First-principles data

| Formula | Space group | Case | lab value | Theory | Remark | Result |
|---|---|---|---|---|---|---|
| MnFeCo | P2_1/m | (102)-oriented surface | - | DFT (r2SCAN) | - | work function 4.0 eV |
| Cs8Pb7SnO12 | P1 | (011)-oriented surface | - | DFT (r2SCAN) | about 0.4 eV more on a face of like energy | semilocal electron affinity 0.66 eV; semilocal ionisation energy 3.13 eV |
| Ba2YO3 | P-3m1 | - | - | r2SCAN+rVV10 | - | calculated band gap 0.0 eV |
| RbCu2TaS4 | C2/m | - | - | DFT (r2SCAN) | - | formation energy -0.9 eV per atom |
| tetragonal Sr2CoMoO6 | - | - | - | DFT (r2SCAN) | - | volume 12 Å³ per atom |
| CuZn2GaTe4 | I-42m | - | - | hybrid DFT (HSE06) | - | calculated band gap 1.8 eV |
| auricupride (Cu3Au) | - | - | volume 13.08 Å³/atom (diffraction) | DFT (r2SCAN) | - | volume 13 Å³ per atom |
| CsIr3O6 | Cmcm | - | - | DFT (r2SCAN) | - | volume 18 Å³ per atom |